At the rVV10 level, YbMn2Sb2 in P-3m1, No. 164 (remark: not the ground state; doubtful: it relaxed to a cell whose proportions differ from the given one's by over 8%) shows a heat of formation of -0.10 eV per atom.
At the DFT-PBEsol level, InGa2P3 in P3m1 (-0.8% biaxial strain in the (0001) plane) shows an energy difference ΔE with respect to the unstrained lattice of 1.705 meV/atom and a ⟨σ_∥⟩ (tension positive) of -1.372 GPa.
At the PET-OMat-S (machine-learned potential) level, L12 Ni3Ge in Pm-3m, No. 221 (uniaxially strained by +0.8% along [111]) shows an energy difference ΔE with respect to the unstrained lattice of 0.624 meV/atom and a σ (uniaxial, tension positive) of 2.163 GPa.
Measurements on ScCuO2 (P63/mmc) at ambient pressure find a volume of 12.74 Å³/atom (290 K, diffraction). At the rigid-ion Morse (force field) level, 2H-ScCuO2 in P63/mmc (at 2.5 GPa) shows a volume per atom of 12.5 Å³/atom.
According to EAM (force field), Ni2Ag3 in R-3m, No. 166 has a C44 of 34.02 GPa, a Poisson's ratio (Hill) of 0.356, a longitudinal sound velocity v_l (polycrystalline) of 4.201 km s⁻¹, a polycrystalline shear wave velocity of 1.986 km s⁻¹ and a Debye temperature derived from elastic moduli of 269.2 K.
According to DD-r²SCANH, K2Li2SeTe in P4mm, No. 99 has a calculated E_g of 4.27 eV.
According to PBEsol+SOC, CaLa2CrO6 in R-3, No. 148 has a magnetic moment per atom of 0.20 μB/atom.
According to DFT (LDA), Sc4C2SbP in P-6m2, No. 187 has a mean density of states in a window of roughly ±0.2 eV centred on E_F of 0.296 states/eV per atom.
According to DFT (LDA), Zr3CdC in Pm-3m, No. 221 (lattice fixed to that of Zr3InC) has a mean density of states in a window of roughly ±0.2 eV centred on E_F of 0.529 states/eV per atom.
Experimentally, unstrained WO3 (P21/c) has a band gap of 2.6 eV (bulk). At the rev-vdW-DF2 level, tungstia (WO3) in P4/nmm, No. 129 (-2.4% equibiaxial strain in (100)) shows a calculated E_g of 0.48 eV.
At the DFT-r2SCAN level, V2GaC in P63/mmc (+1.5% biaxial strain in the (0001) plane) shows a wavenumber of the lowest-lying optical phonon at the Brillouin zone centre (negative if imaginary) of 99.68 cm⁻¹.
At the DFT-PBEsol level, SrAuAs in P-6m2, No. 187 (lattice fixed to that of SrAuP) shows a mean density of states in a window of roughly ±0.2 eV centred on E_F of 0.301 states/eV per atom and an average band velocity magnitude at E_F of 4.328 10⁵ m/s.
According to DFT-r2SCAN, Ca2SnPb3Te6 in C2, No. 5 (remark: doubtful) has a m_e* of 0.16 mₑ.
At the DFT-r2SCAN level, SrCaNBr in R-3m, No. 166 shows a wavenumber of the lowest-lying optical phonon at the Brillouin zone centre (negative if imaginary) of 52.28 cm⁻¹.
According to PET-OMat-S (machine-learned potential), B19 WIr (-1.5% equibiaxial strain in (100)) has a wavenumber of the lowest-lying optical phonon at the Brillouin zone centre (negative if imaginary) of 101.3 cm⁻¹.
According to DFT-r2SCAN, cubic Laves phase YbCo2 (+1% equibiaxial strain in (001)) has a wavenumber of the lowest-lying optical phonon at the Brillouin zone centre (negative if imaginary) of 116.2 cm⁻¹.